TiTaRh5Pt (Pmm2) | BLYP | electronic density of states near the Fermi level (within about 0.2 eV) 0.682 states/eV per atom
TaAsSe (P4/nmm), in the UAsSe lattice | DFT (r2SCAN) | electronic density of states near the Fermi level (within about 0.2 eV) 0.739 states/eV per atom
Pd5Cu (Cmmm), +1.5% (001) biaxial strain, out-of-plane dimension fixed | DFT-PBEsol | electronic density of states near the Fermi level (within about 0.2 eV) 1.411 states/eV per atom | mean in-plane stress σ∥ (positive = tensile) 5.728 GPa
L12 TiPd3, -2% biaxial strain parallel to (111) | optPBE-vdW | electronic density of states near the Fermi level (within about 0.2 eV) 0.639 states/eV per atom | Fermi velocity averaged over the Fermi surface 2.036 10⁵ m/s | energy difference ΔE with respect to the unstrained lattice 14.70 meV atom⁻¹ | mean in-plane stress σ∥ (positive = tensile) -8.027 GPa
FeCo2Ga (Fm-3m) | DFT-PBEsol | electronic density of states near the Fermi level (within about 0.2 eV) 0.292 states/eV per atom | Fermi velocity averaged over the Fermi surface 5.826 10⁵ m/s | degree of spin polarisation around EF 48.39 % | maximum atom-resolved spin moment 2.720 μB
UPSe (P4/nmm) | BEEF-vdW | electronic density of states near the Fermi level (within about 0.2 eV) 1.434 states/eV per atom | degree of spin polarisation around EF 87.28 % | maximum atom-resolved spin moment 2.323 μB [lab value: ordered moment 1.35 μB (for U, 4 K, neutron powder diffraction)]
Mn4VPtC2 (Immm) | DFT-PBEsol | electronic density of states near the Fermi level (within about 0.2 eV) 1.002 states/eV per atom
Co3Al4 (I4/mmm), +1.5% biaxial strain in the (001) plane | hybrid DFT (HSE06) | electronic density of states near the Fermi level (within about 0.2 eV) 0.172 states/eV per atom | degree of spin polarisation around EF 29.32 % | maximum atom-resolved spin moment 1.653 μB
WTe3 (Cmcm) | hybrid DFT (HSE06) | electronic density of states near the Fermi level (within about 0.2 eV) 0.247 states/eV per atom
Ti3Ru (P4/mmm) | DFT (LDA) | electronic density of states near the Fermi level (within about 0.2 eV) 1.221 states/eV per atom | Fermi velocity averaged over the Fermi surface 2.955 10⁵ m/s | E − E(Immm) 46.69 meV atom⁻¹
Mn2CoCd (F-43m) | WC (remark: not the ground state) | electronic density of states near the Fermi level (within about 0.2 eV) 1.089 states/eV per atom | Fermi velocity averaged over the Fermi surface 1.564 10⁵ m/s | degree of spin polarisation around EF -15.92 % | maximum atom-resolved spin moment 3.257 μB
SnS (Pm-3m) | MS2 | electronic density of states near the Fermi level (within about 0.2 eV) 0.510 states/eV per atom | Fermi velocity averaged over the Fermi surface 6.245 10⁵ m/s
B19 MoPt | LDA+SOC | electronic density of states near the Fermi level (within about 0.2 eV) 0.780 states/eV per atom | Fermi velocity averaged over the Fermi surface 3.458 10⁵ m/s
SrPdCuZn (R3m) | DFT (r2SCAN) | electronic density of states near the Fermi level (within about 0.2 eV) 0.381 states/eV per atom | Fermi velocity averaged over the Fermi surface 6.906 10⁵ m/s | modulus of rigidity (Hill average) 24.87 GPa | Young's modulus (Voigt–Reuss–Hill average) 65.16 GPa | single-crystal elastic constant C11 122.2 GPa | single-crystal elastic constant C12 53.31 GPa
In4NAs3 (P3m1) | DFT (LDA) | electronic density of states near the Fermi level (within about 0.2 eV) 0.102 states/eV per atom
UGe2 (Cmmm), +1.5% biaxial strain parallel to (100) | SOGGA11 | electronic density of states near the Fermi level (within about 0.2 eV) 1.675 states/eV per atom | degree of spin polarisation around EF 54.46 % | maximum atom-resolved spin moment 1.425 μB [lab value: unstrained UGe2 (orthorhombic, Cmmm): ordered moment 1.4 μB (for U, quoted from earlier experiment)]
Ni3Au (P6_3/mmc), in the Ni3In lattice | hybrid DFT (HSE06) | electronic density of states near the Fermi level (within about 0.2 eV) 0.226 states/eV per atom | degree of spin polarisation around EF 5.21 % | maximum atom-resolved spin moment 0.997 μB
TaW5Mo4 (P4/mmm), +3% (001) biaxial strain, out-of-plane dimension fixed | r2SCAN-L (remark: doubtful) | electronic density of states near the Fermi level (within about 0.2 eV) 0.543 states/eV per atom
ScNiLiAl (F-43m) | MS2 | electronic density of states near the Fermi level (within about 0.2 eV) 0.857 states/eV per atom | Fermi velocity averaged over the Fermi surface 2.817 10⁵ m/s
Cr5Ir (P4/mmm), -3% biaxial strain in the (100) plane, other dimensions held | DFT (r2SCAN) (remark: doubtful) | electronic density of states near the Fermi level (within about 0.2 eV) 0.699 states/eV per atom | degree of spin polarisation around EF 76.57 % | maximum atom-resolved spin moment 2.486 μB | energy difference ΔE with respect to the unstrained lattice 25.08 meV atom⁻¹ | mean in-plane stress σ∥ (positive = tensile) -11.26 GPa
VTaSiC3 (P3m1), ε_[1-100] = +1%, uniaxial | optB88-vdW | electronic density of states near the Fermi level (within about 0.2 eV) 0.470 states/eV per atom
AgCu4NiSn2 (Pm) | DFT (r2SCAN) | electronic density of states near the Fermi level (within about 0.2 eV) 0.366 states/eV per atom
Zr6CuP2 (P-62m) | WC | electronic density of states near the Fermi level (within about 0.2 eV) 0.952 states/eV per atom
Sc2Ti3N4 (P-3m1), -1% biaxial strain parallel to (0001) | SCAN | electronic density of states near the Fermi level (within about 0.2 eV) 0.420 states/eV per atom